{"compound": "monoclinic ordered Ta0.3Nb0.7", "space_group": "No. 12", "system": "(010) plane strained biaxially by +1%, remaining dimensions unchanged", "method": "PBEsol", "density of states within about 0.2 eV of the Fermi level [states/eV per atom]": 1.436, "energy relative to the unstrained cell [meV/atom]": 4.397, "mean in-plane stress, positive in tension [GPa]": 3.873}
{"compound": "tetragonal HfFe2B2", "space_group": "No. 139", "system": "+0.75% isotropic strain within the (001) plane", "method": "PBEsol", "density of states within about 0.4 eV of the Fermi level [states/eV per atom]": 0.638, "largest spin moment on one atom [μB]": 1.360, "magnetocrystalline anisotropy (positive for an easy axis) [meV/atom]": 0.076, "magnetocrystalline anisotropy per volume (positive for an easy axis) [MJ/m³]": 1.199, "orbital moment of the most magnetic element [μB]": 0.034, "energy relative to the unstrained cell [meV/atom]": 1.902}
{"compound": "triclinic Cs2AlGaC4O12", "space_group": "No. 2", "system": "+1% [100] uniaxial strain", "method": "RS-DDH", "onset of strong absorption (10 per μm) [eV]": 8.918, "reflectance at 589 nm [%]": 4.664, "refractive index at 589 nm": 1.551, "extinction coefficient at 589 nm": 0.000, "refractive index at 193 nm": 1.656, "extinction coefficient at 193 nm": 0.000}
{"compound": "orthorhombic SiTe", "space_group": "No. 36", "system": "optimized starting from the Cmc2_1 phase", "method": "vdW-DF", "volume [Å³/atom]": 31.7}
{"compound": "purple plague (AuAl2)", "space_group": "No. 225", "system": "applied [001]–[110] shear of +1.5%", "method": "SCAN", "density of states within about 0.2 eV of the Fermi level [states/eV per atom]": 0.292, "mean Fermi velocity [10⁵ m/s]": 11.21, "energy relative to the unstrained cell [meV/atom]": 0.706, "shear stress [GPa]": 0.827}
{"compound": "cubic AlTe", "space_group": "No. 225", "method": "PBEsol", "density [g/cm³]": 5.299, "mean distance to the nearest neighbour [Å]": 2.893, "lattice constant a [Å]": 5.787, "mean distance from the Al site to its 6 nearest neighbours [Å]": 2.893}
{"compound": "rhombohedral Ni3AgCu2Sn2", "space_group": "No. 160", "method": "MACE-MPA-0 (machine-learned potential)", "volume [Å³/atom]": 14.4}
{"compound": "tetragonal In4Al2Sb3As3", "space_group": "No. 115", "system": "-2.4% isotropic strain within the (001) plane", "method": "r²SCAN", "lattice constant a [Å]": 4.275, "lattice constant c [Å]": 19.07, "density [g/cm³]": 5.257, "mean distance to the nearest neighbour [Å]": 2.622, "shortest distance from Sb to its first shell of neighbours [Å]": 2.642, "longest distance from Sb to its first shell of neighbours [Å]": 2.779}
{"compound": "monoclinic WO3", "space_group": "No. 14", "method": "PET-OMAD-S (machine-learned potential)", "volume [Å³/atom]": 13.7, "experiment": "WO3 (P4/nmm): volume 13.83 Å³/atom (diffraction)"}
{"compound": "TaRuCuPt", "space_group": "Pmmm", "method": "SevenNet-0 (machine-learned potential)", "remark": "doubtful: it relaxed to a cell whose proportions differ from the given one's by over 8%", "bulk modulus [GPa]": 242}
{"compound": "orthorhombic ScCoBC", "space_group": "No. 26", "method": "r2SCAN+rVV10", "density of states within about 0.4 eV of the Fermi level [states/eV per atom]": 0.565, "energy relative to the Pmm2 order [meV/atom]": -45.50}
{"compound": "tetragonal SnS", "space_group": "No. 129", "system": "initial space group P4/nmm", "method": "HSE06@PBE", "computed band gap [eV]": 0.62, "experiment": "SnS (α, herzenbergite): band gap 1.1 eV (bulk)"}
{"compound": "tetragonal PbGeAs2", "space_group": "No. 115", "method": "vdW-DF", "remark": "doubtful: it relaxed to a cell whose proportions differ from the given one's by over 8%", "energy of formation [eV/atom]": 0.13}
{"compound": "hexagonal LuNi3Si2", "space_group": "No. 191", "system": "+0.5% isotropic strain within the (0001) plane", "method": "r²SCAN", "volume [Å³/atom]": 13.4}
{"compound": "rhombohedral AuSn", "space_group": "No. 166", "method": "PET-MAD-S 1.6 (machine-learned potential)", "remark": "doubtful", "energy relative to the P4/mmm structure [meV/atom]": -109.1}
{"compound": "tetragonal Mg6RuS6O2", "space_group": "No. 139", "method": "PBEsol", "energy of formation [eV/atom]": -1.32}
{"compound": "orthorhombic RbH2I", "space_group": "No. 59", "method": "r2SCAN+D3(BJ)", "remark": "doubtful: it relaxed to a cell whose proportions differ from the given one's by over 8%", "lowest optical phonon at the zone centre (negative if imaginary) [cm⁻¹]": -202.4}
{"compound": "NbSnPtS6", "space_group": "P3m1", "system": "at 2 GPa", "method": "LAK", "computed band gap [eV]": 0.00}
{"compound": "monoclinic AuAsSe", "space_group": "No. 11", "system": "under 1.5 GPa pressure", "method": "r²SCAN", "remark": "doubtful", "density of states within about 0.2 eV of the Fermi level [states/eV per atom]": 0.408}
{"compound": "hexagonal Mn3Sn", "space_group": "No. 194", "method": "r2SCAN+rVV10", "net moment [μB/atom]": 2.76}
{"compound": "Li2ZnGeS2Se2", "space_group": "Fmm2", "method": "HSE06", "computed smallest direct gap [eV]": 2.415}
{"compound": "tetragonal ScSbS", "space_group": "No. 129", "system": "+4.5% [001] uniaxial strain", "method": "HSE12", "density of states within about 0.2 eV of the Fermi level [states/eV per atom]": 0.070}
{"compound": "orthorhombic Sc2VAsO8", "space_group": "No. 38", "method": "rMS-RPBEl", "onset of strong absorption (10 per μm) [eV]": 4.136, "reflectance at 589 nm [%]": 12.61, "refractive index at 589 nm": 2.101, "extinction coefficient at 589 nm": 0.000, "refractive index at 193 nm": 2.182, "extinction coefficient at 193 nm": 1.068}
{"compound": "C10H24Cu2N4O8", "space_group": "P-1", "method": "LDA+U", "remark": "not the ground state", "largest spin moment on one atom [μB]": 0.600}
{"compound": "cubic WCo7", "space_group": "No. 225", "method": "r²SCAN", "remark": "without LO-TO splitting", "top optical phonon [cm-1]": 267}
{"compound": "rhombohedral Pb3SnHgTe5", "space_group": "No. 160", "method": "PET-OMat-S (machine-learned potential)", "lowest optical phonon at the zone centre (negative if imaginary) [cm⁻¹]": 19.55}
{"compound": "trigonal Ti6O", "space_group": "No. 162", "method": "PBEsol", "density of states within about 0.2 eV of the Fermi level [states/eV per atom]": 0.750}
{"compound": "tetragonal Sc3IrRhGa", "space_group": "No. 139", "method": "PET-MAD-S 1.6 (machine-learned potential)", "volume [Å³/atom]": 17.3}
{"compound": "tetragonal FeIr8", "space_group": "No. 139", "system": "+1% isotropic strain within the (001) plane", "method": "r²SCAN", "remark": "doubtful: the average over energy may be far from the value at the Fermi level itself, and can even change the other way", "density of states within about 0.2 eV of the Fermi level [states/eV per atom]": 0.891}
{"compound": "trigonal Li2CdSTe", "space_group": "No. 156", "system": "+4.5% isotropic strain within the (0001) plane", "method": "r2SCAN+SOC", "hole mass (harmonic mean over directions) [m_e]": 0.426}
{"compound": "orthorhombic Ni10SnSiSe4", "space_group": "No. 65", "system": "-2.4% [001] uniaxial strain", "method": "LDA", "density of states within about 0.4 eV of the Fermi level [states/eV per atom]": 0.598}
{"compound": "orthorhombic N3Cl", "space_group": "No. 36", "system": "under 2 GPa pressure", "method": "rev-vdW-DF2", "mean electron mass [m_e]": 1.28}